{"formula": "C10H8Cl2CuI2N2", "sg": "P-1", "case": "+1.5% uniaxial deformation along [100], cell otherwise fixed", "xc": "r²SCAN+D3(BJ)", "mh* (harmonic average over directions) [m₀]": 1.964, "maximum local spin moment [μ_B]": 0.593, "ΔE vs. the undeformed cell [meV atom⁻¹]": 0.189, "longitudinal stress in uniaxial tension (+) or compression (−) [GPa]": 0.239}
{"formula": "SrFeSn3", "sg": "I4mm", "xc": "optB88-vdW", "calculated E_gap [eV]": 0.00}
{"formula": "Ga3In3P2Sb4", "sg": "Cm", "xc": "PET-OMAD-S (machine-learned potential)", "formation energy from the elements [eV/atom]": -0.11}
{"formula": "BaFe4O7", "sg": "P6_3/m", "xc": "HSE12s", "remark": "not the ground state", "maximum local spin moment [μ_B]": 4.306}
{"formula": "C4H4O2", "sg": "P21", "xc": "GW (G0W0@PBEsol)", "calculated E_gap [eV]": 6.82}
{"formula": "Nb3CrN4", "sg": "R-3m", "case": "using the Hf3CrN4 cell parameters", "xc": "DFT (PBEsol)", "remark": "doubtful", "magnetic moment [μB/atom]": 0.29}
{"formula": "Cu2Co2PtAl5", "sg": "C2/m", "xc": "PET-OMat-S (machine-learned potential)", "compression modulus [GPa]": 148}
{"formula": "stannous sulfide", "sg": "P6_3/mmc", "xc": "HSE12s", "calculated E_gap [eV]": 0.00, "lab value": "SnS (orthorhombic (GeS-type, Pnma)): band gap = 1.16 eV (single crystal, 20 K, x-polarised optical absorption)"}
{"formula": "ordered Ta0.5Nb0.5As", "sg": "Imm2", "xc": "r2SCAN meta-GGA", "unit-cell edge length a [Å]": 3.441, "b-axis length [Å]": 3.458, "c [Å]": 11.75, "theoretical density [g cm⁻³]": 10.06, "average nearest-neighbor distance ⟨dNN⟩ [Å]": 2.617, "shortest bond length from As to its first coordination sphere [Å]": 2.616}
{"formula": "copper aluminium disulphide", "sg": "R3m", "xc": "HSE06 hybrid DFT", "calculated minimum direct band gap [eV]": 0.882, "median photon energy hν for optical transitions [eV]": 7.046, "lab value": "CuAlS2 (I-42d): band gap = 3.49 eV (300 K, optical)"}
{"formula": "Fr3RbK2Bi2", "sg": "P3m1", "case": "using the Cs3RbK2Bi2 cell parameters", "xc": "DFT (PBEsol)", "DOS near EF (about ±0.2 eV) [states/eV per atom]": 0.671}
{"formula": "Mg6TiO8", "sg": "Fm-3m", "case": "-1% strain applied along the [001] axis", "xc": "DFT (PBEsol)", "remark": "without LO-TO splitting", "ω_max(Γ) [cm⁻¹]": 651}